Simulation summary

* PtPdNi2Si4 (Pm): BLYP volume 14.7 Å³ per atom
* ordered InTe0.5Se0.25S0.25 (Cm): r²SCAN+D3(BJ) volume 31.9 Å³ per atom
* CdO (P4_2/mnm): r²SCAN+rVV10 volume 16.7 Å³ per atom [experiment: CdO (Fm-3m): volume 12.94 Å³/atom (diffraction)]
* BiSb3Se2Te4 (Cm): PET-MAD-S 1.6+D3(BJ) (machine-learned potential) volume 31.4 Å³ per atom
* Na3As-type Rb3As (P63/mmc): DFT-r2SCAN volume 43.0 Å³ per atom
* zinc-blende Si0.5Ge0.5: rSCAN volume 21.4 Å³ per atom
* GeBiSbTe4 (R3m): rev-vdW-DF2 volume 31.8 Å³ per atom
* TaNb (P21/m): DFT-PBEsol volume 17.6 Å³ per atom